Calculated properties

- tetragonal PbTiO$_3$ (space group P4mm), (110) plane strained biaxially by -1.6%: PBE0 calculated band gap 3.55 eV
- Zn$_2$HfGeO$_6$ (space group R3): WC (remark: doubtful) hole mass (harmonic mean over directions) 3.484 m_e
- LiLu$_4$AlSe$_8$ (space group F-43m), (110) plane strained biaxially by +2.4%: HSE06@PBE calculated smallest direct gap 1.324 eV
- Ga$_5$AlN$_6$ (space group P31m), -2% [11-20] uniaxial strain: LDA hole mass (harmonic mean over directions) 0.474 m_e
- SrPbSe$_2$ (space group R-3m), constrained to the CaPbSe$_2$ lattice: LDA elastic constant C33 104.6 GPa, elastic constant C44 63.54 GPa, Poisson's ratio (Hill average) 0.303, longitudinal speed of sound in a polycrystal 4.155 km/s, transverse speed of sound in a polycrystal 2.210 km/s, elastic Debye temperature 246.4 K
- normal spinel Mg2TiO4 (space group Fd-3m): GGA-PBEsol (remark: doubtful) electron effective mass 2.64 m_e
- Ba$_2$Sr$_2$V$_2$O$_9$ (space group P6$_3$/m): PBE+U largest spin moment on one atom 0.000 μB
- HgGaSSe (space group R3m), constrained to the InGaSSe lattice: rev-vdW-DF2 density of states within about 0.2 eV of the Fermi level 0.618 states/eV per atom
- BeSc2P2Te (space group P-6m2): GGA-PBEsol calculated band gap 0.24 eV
- Ni3Sn2Bi2 (space group C2/m), +0.75% biaxial strain in the (001) plane: LDA volume 18.5 Å³/atom
- HfTiSi4 (space group Amm2), +0.75% uniaxial strain along [100]: GGA-PBEsol density of states within about 0.2 eV of the Fermi level 0.234 states/eV per atom, energy relative to the unstrained cell 0.554 meV/atom, uniaxial stress, positive in tension 1.875 GPa
- Al3PAsSb (space group Imm2): revPBE volume 25.0 Å³/atom
- YSc$_2$In$_2$N$_5$ (space group P-1): LDA electron effective mass 0.44 m_e
- HfSi$_5$Ge$_6$ (space group Cm): r²SCAN volume 21.1 Å³/atom
- Ga$_2$AlN$_2$Sb (space group P3m1): MACE-MPA-0 (machine-learned potential) shear modulus (Hill average) 25.92 GPa, Young's modulus (Hill average) 68.21 GPa, elastic constant C11 158.7 GPa, elastic constant C12 76.02 GPa, elastic constant C13 9.39 GPa, elastic constant C33 93.74 GPa
- ScPb$_2$NbO$_6$ (space group Amm2), (100) plane strained biaxially by +2%: PET-OMAD-S (machine-learned potential) energy relative to the unstrained cell 5.145 meV/atom, mean in-plane stress, positive in tension 2.793 GPa
- Pt$_3$CoSi$_4$ (space group P2$_1$/m), (010) plane strained biaxially by +3%: PET-OMAD-S (machine-learned potential) energy relative to the unstrained cell 14.44 meV/atom, mean in-plane stress, positive in tension 5.337 GPa
- InTl4AlSb6 (space group Cm): GGA-PBE density 6.322 g/cm³, mean distance to the nearest neighbour 2.842 Å, lattice constant a 15.62 Å, lattice constant b 4.711 Å, lattice constant c 13.34 Å, β of the conventional cell 115.3 °
- GeBiInTe$_4$ (space group I-4m2), pressurized to 2 GPa: GGA-PBE volume 31.4 Å³/atom
- β-Li$_3$VO$_4$: r²SCAN (remark: doubtful) hole mass (harmonic mean over directions) 2.986 m_e
- TaBGe$_2$ (space group R3m): GGA-PBE density of states within about 0.2 eV of the Fermi level 0.765 states/eV per atom, mean Fermi velocity 5.169 10⁵ m/s
- NbP (space group I4$_1$md): GGA-PBEsol bulk modulus 203 GPa [experimental value: bulk modulus 207 GPa (synchrotron XRD in a diamond anvil cell)]
- ordered In$_{0.25}$Al$_{0.75}$N (space group Cm): LDA (remark: doubtful: it includes the strain energy of another functional's geometry) formation energy -1.24 eV/atom
- Li5PS4Cl2 (space group Amm2), +0.75% uniaxial strain along [010]: GGA-PBE electron effective mass 1.25 m_e
- TiIr$_2$NiSi$_4$ (space group Pm): PET-OMat-S (machine-learned potential) (remark: without LO-TO splitting) highest zone-center phonon 429 cm-1
- ordered MoTe$_{0.75}$S$_{1.25}$ (space group Cm), (100) plane strained biaxially by -1%: HSE06@PBE calculated smallest direct gap 1.360 eV
- cubic Rb$_2$SnBr$_6$, (110) plane strained biaxially by +3%: GGA-PBEsol (remark: without LO-TO splitting) highest zone-center phonon 211 cm-1
- CuRh$_2$Se$_4$ (space group Fd-3m), pressurized to 15 GPa: GGA-PBEsol volume 17.1 Å³/atom
- ordered Na$_{0.5}$Li$_{0.5}$AuGe (space group Imm2): PBE+D3 density of states within about 0.2 eV of the Fermi level 0.267 states/eV per atom
- ordered Mg$_{0.2}$Zn$_{0.8}$S (space group R3m): PBE0 calculated band gap 4.03 eV
- ordered Sc$_{0.6}$Al$_{0.4}$N (space group R-3m), +1.5% [11-20] uniaxial strain: GGA-PBE lattice constant a 3.088 Å, lattice constant c 37.42 Å, density 4.134 g/cm³, mean distance to the nearest neighbour 2.137 Å, shortest distance from N to its first shell of neighbours 2.086 Å, longest distance from N to its first shell of neighbours 2.235 Å
- YTaO4 (space group P21/c): AM05 hole mass (harmonic mean over directions) 3.512 m_e